{"formula": "CScMo", "sg": "P3m1", "xc": "PET-OMat-S (machine-learned potential)", "remark": "without LO-TO splitting", "highest phonon wavenumber at q = 0 (without LO–TO splitting) [cm^-1]": 580}
{"formula": "litharge (plumbous oxide)", "case": "+1% uniaxial strain along [100]", "xc": "hybrid DFT (HSE06)", "electron effective mass [m_0]": 0.32}
{"formula": "Y4C2SeS", "sg": "R3m", "xc": "DFT (r2SCAN)", "computed band gap Eg [eV]": 0.6}
{"formula": "monoclinic Zn₂CdBe₄STe₆", "sg": "Cm, No. 8", "xc": "DFT (r2SCAN)", "⟨dNN⟩ (Be site, 4-fold coordination) [angstrom]": 2.430}
{"formula": "NbIrSi", "sg": "Pnma", "xc": "hybrid DFT (HSE06)", "cell volume per atom [Å^3/atom]": 15, "lab value": "volume = 14.76 Å³/atom (diffraction)"}
{"formula": "orthorhombic Mo₂VReTe₈", "sg": "Imm2, No. 44", "case": "+2% biaxial strain in the (010) plane, other dimensions held", "xc": "r²SCAN+rVV10", "computed band gap Eg [eV]": 0.3}
{"formula": "monoclinic In₂B₂PAs₃", "sg": "Cm, No. 8", "case": "-0.75% biaxial strain in the (010) plane", "xc": "GAM", "cell volume per atom [Å^3/atom]": 20}
{"formula": "tetragonal BaZn₂Bi₂", "sg": "I4/mmm, No. 139", "case": "+1% uniaxial strain along [110]", "xc": "DFT (r2SCAN)", "remark": "doubtful: the k-mesh, or the interpolation on it, may be too coarse", "strain energy [meV per atom]": 0.009, "longitudinal stress in uniaxial tension (+) or compression (−) [GPa]": 0.017}